First-principles data

| Formula | Space group | System | Method | Remark | Result | lab value |
|---|---|---|---|---|---|---|
| B2 ZnTm | - | - | B3LYP | - | bulk modulus 65 GPa | bulk modulus = 70.7 GPa (300 K) |
| tetragonal gold(I) iodide | P4₂/ncm, no. 138 | - | vdW-DF-cx | - | formation energy per atom 0.04 eV/atom | formation enthalpy = 0 eV/atom (powder, 298.15 K, evaluated thermochemical table) |
| KVO3 | Pbcm | - | r2SCAN+D4 | - | static dielectric constant κ 11.4 | static permittivity = 9.5 (single crystal, along c) |
| tetragonal uranium disilicide | I4₁/amd, no. 141 | - | BEEF-vdW | - | atomic volume 18.3 A^3/atom | volume = 18.14 Å³/atom (diffraction) |
| monoclinic Ta₂Ba₃Se₉ | P2₁/c, no. 14 | on the r2SCAN+rVV10 structure | G0W0 from r2SCAN | - | computed band gap 2.30 eV | band gap = 1.6 eV (monoclinic Ba3TM2Se9 type, powder, 298 K, UV-vis diffuse reflectance) |
| α-diantimony tetroxide | - | - | optB88-vdW | - | unit-cell edge length a 5.524 angstrom; length of lattice vector b 4.882 angstrom; lattice parameter c 11.904 angstrom | a = 5.456, b = 4.814, c = 11.787 Å (diffraction, on the paper's own axes) |
| skutterudite Ru₄CeSb₁₂ | - | - | r2SCAN0 | - | net magnetic moment μ 0.03 Bohr magnetons per atom | - |
| TmPO4 | I41/amd | - | AM05 | - | rigidity modulus μ of the isotropic aggregate 70.8 GPa; isotropic modulus of elasticity E 184 GPa; effective isotropic Poisson ratio 0.298; C11 280 GPa; C12 31.1 GPa; C13 101 GPa | Young's modulus = 162 GPa (polycrystal, 98% dense), Poisson's ratio = 0.303 (polycrystal, 98% dense) |
| Co2MnGe | Fm-3m | - | revTPSS | - | unit-cell edge length a 5.655 angstrom | a = 5.749 Å |
| orthorhombic calcium iridate | Cmcm, no. 63 | - | DFT-PBE | - | bulk modulus 159 GPa | bulk modulus = 181 GPa (single crystal, single-crystal compression to 8 GPa) |
| fluorite-type lutetium dihydride | - | - | rev-vdW-DF2 | - | atomic volume 10.4 A^3/atom | volume = 10.62 Å³/atom (diffraction) |
| Cr23C6 | Fm-3m | - | r2SCAN+rVV10 | - | net magnetic moment μ 0.06 Bohr magnetons per atom | - |
| spinel cadmium ferrite | - | - | DFT-PBE | - | m_spin(Fe) 3.62 μB | - |
| C14 Cr₂Ti | - | - | HSEsol | - | unit-cell edge length a 4.846 angstrom; lattice parameter c 7.668 angstrom | a = 4.932 Å (hexagonal) |
| C15 Zn₂Zr | - | - | MS2 | - | longitudinal sound velocity 5.31 km s⁻¹; transverse acoustic velocity 3.09 km s⁻¹; θD 404 K | Debye temperature = 340 K (single crystal, calorimetric, T^3 term of the specific heat below 7 K) |
| manganese aluminate spinel | - | - | LAK | - | atomic volume 10.0 A^3/atom | - |
| monoclinic In₂Li₂SiSe₆ | Cc, no. 9 | - | PBE0 | - | formation energy per atom -0.89 eV/atom | - |
| CdCl2-type nickel(II) iodide | - | - | revTPSS | it relaxed far from the starting structure | atomic volume 38.0 A^3/atom | - |
| magnetoplumbite (lead hexaferrite) | - | - | DFT-PBEsol | - | atomic volume 9.2 A^3/atom | volume = 10.44 Å³/atom (diffraction) |
| cubic cesium | Im3̄m, no. 229 | - | DFT-r2SCAN | - | rigidity modulus μ of the isotropic aggregate 0.673 GPa; isotropic modulus of elasticity E 1.80 GPa; effective isotropic Poisson ratio 0.336; C11 2.2 GPa; C12 1.7 GPa; C13 1.7 GPa | shear modulus = 0.647 GPa (A2 (bcc)), Young's modulus = 1.7 GPa (bcc, 300 K, annealed), Poisson's ratio = 0.295, C11 = 2.47 GPa (bcc, single crystal, 78 K), C12 = 2.06 GPa (cubic, single crystal, 78 K) |
| strontium carbide-I | - | - | rev-vdW-DF2 | - | unit-cell edge length a 4.074 angstrom; lattice parameter c 6.779 angstrom | a = 4.12, c = 6.72 Å (CaC2 type) |
| rhombohedral B4C | R-3m | - | PET-OMat (a learned potential that was trained on PBE), at its own relaxed structure and not DFT's | - | atomic volume 7.4 A^3/atom | - |
| Pb5S2I6 | C2/m | - | HSE06, corrected for spin-orbit coupling | - | computed Eg^dir 2.10 eV | optical gap = 2.0 eV (approximate value, reflection spectra) |
| Ag6Mo10O33 | P-1 | - | r2SCAN+D4 | - | atomic volume 13.1 A^3/atom | volume = 13.71 Å³/atom (diffraction) |
| fcc strontium | - | - | HSEsol | - | unit-cell edge length a 6.034 angstrom | a = 6.085 Å (α, fcc, 298 K) |
| double perovskite barium zinc tungstate | - | - | AM05 | - | atomic volume 13.3 A^3/atom | volume = 13.37 Å³/atom (diffraction) |
| AlNb₂C MAX phase | P6₃/mmc, no. 194 | - | vdW-DF3-opt2 | without LO-TO splitting | highest phonon wavenumber at q = 0 (without LO–TO splitting) 641 cm-1 | - |
| marcasite-type FeSe2 | Pnnm | - | OFR2 | - | C33 255 GPa; C44 77.0 GPa; C66 122 GPa | - |
| hexagonal chromium monohydride | - | - | BLYP | - | unit-cell edge length a 2.704 angstrom; lattice parameter c 4.399 angstrom | a = 2.719, c = 4.433 Å (powder, 8 K, neutron diffraction) |
| aluminum antimonide | - | - | AM05 | - | formation energy per atom -0.09 eV/atom | formation enthalpy = -50.2 kJ/mol |
| Be4B | P4/nmm | - | r2SCAN0 | - | formation energy per atom -0.01 eV/atom | formation enthalpy = -18.8 kcal/mol (298 K) |
| orthorhombic Cu₂CsI₃ | Cmcm, no. 63 | - | rev-vdW-DF2 | - | unit-cell edge length a 10.012 angstrom; length of lattice vector b 13.117 angstrom; lattice parameter c 6.263 angstrom | a = 10.505, b = 13.147, c = 6.072 Å (diffraction, on the paper's own axes) |